First-principles data

Compound	Space group	Case	measured	Theory	Calculated electronic band gap [eV]
hexagonal lithium rubidium molybdate	No. 173	-	-	evGW@r²SCAN	7.7
ramsdellite TiO2	Pnma	-	TiO2 (anatase, I41/amd): band gap 3.2 eV (bulk value)	GLLB-SC	4.7
orthorhombic Ir₂Co₃PtAl₂	No. 47	(001) in-plane biaxial strain of +1%	-	HISS	0.0
ZnPbGe4N2	P-6m2	-	-	DFT-HSE06	0.0
hexagonal CaAuAs	No. 187	-	-	DFT-HSE06	0.0
trigonal MgAl₂GeO₆	No. 164	same cell size and shape as MgAl₂SnO₆	-	HSE06+D3(BJ)	0.5
orthorhombic Ag₂S₃	No. 43	-	-	PBEsol+D3	0.8
coronene (C₂₄H₁₂)	-	4 GPa	C24H12 (P21/c): optical gap 2.8 eV (film, 100 nm, electron energy-loss spectroscopy)	vdW-DF-cx	2.2
monoclinic CoNi₂Ag₃Sn₆	No. 6	-	-	DFT-HSE06	0.0
Pt2Mo-type VNi2	Immm	+1.2% biaxial strain in the (001) plane	-	DFT (LDA)	0.0
Zr2W2N3	C2/m	+1.6% uniaxial strain along [100]	-	DFT-PBEsol	0.0
Cu3Au-type PdCu₃	-	[001] axis strained uniaxially by +2%	unstrained PdCu3 (Fm-3m): band gap 0 eV (a metal, no gap)	N12-SX	0.0
cubic MnNi₃S₄	No. 215	-	-	DFT-HSE06	0.0
monoclinic ordered Cs₀.₅Na₀.₅IO₃	No. 6	-	-	DD-RSH-CAM	6.0
Sc2MnRh3	P-3m1	-	-	DFT-r2SCAN	0.0
B20 PtAl	P213	-	band gap 0 eV (a metal, no gap)	DFT-r2SCAN	0.0